Formula & Space group & Case & Method & Result & experiment \\
\hline
LaZn₄ & Cmcm, orthorhombic & - & GGA-PBE & volume 19.9 Å³ per atom & volume 20.01 Å³/atom (296 K, diffraction) \\
Ba₃Fe(CN)₃ & P6₃/m, hexagonal & - & r²SCAN & net moment 0.00 μB per atom & - \\
RbAgHgTe₂ & Pnma, orthorhombic & - & r²SCAN+rVV10 & net moment 0.00 μB per atom & - \\
CrCoB2 & I-4m2 & - & GGA-PBE & bulk modulus 302 GPa & - \\
CaAl₂ThO₆ & R32, rhombohedral & - & HSE06 & computed band gap 6.63 eV & - \\
LuThIr & Pnma, orthorhombic & - & r²SCAN & net moment 0.00 μB per atom & - \\
CuZnTi₂O₆ & Pc, monoclinic & - & r²SCAN+U & density 5.20 g/cm³ & - \\
Th₆ZrAu₃ & P6₃mc, hexagonal & no spin & r²SCAN & volume 28.6 Å³ per atom & - \\
Ba₁₀Tb₆O₁₅I₈ & Pmmm, orthorhombic & - & r²SCAN+rVV10 & density 5.51 g/cm³; energy above competing phases 76 meV/atom & - \\
KUS₂ & R3̄m, rhombohedral & - & r²SCAN+rVV10 & volume 26.5 Å³ per atom & - \\
CuC₃NH₄I & P1̄, triclinic & - & r²SCAN+rVV10 & density 3.30 g/cm³; energy above competing phases 189 meV/atom; cohesive energy 4.40 eV/atom & - \\
LiBF4 & F222 & - & r²SCAN & net moment 0.00 μB per atom & - \\
LiZrTiAs & P4/nmm, tetragonal & - & r²SCAN & volume 17.4 Å³ per atom & - \\
ReO₂ & Fm3̄m, cubic & no spin & GGA-PBE & shear modulus 140 GPa; Young's modulus 365 GPa & - \\
TlOF & Fddd, orthorhombic & - & GGA-PBE & energy of formation -1.15 eV per atom & - \\
CsBiTe₂ & R3̄m, rhombohedral & - & HSE06 & computed least direct gap 1.85 eV & - \\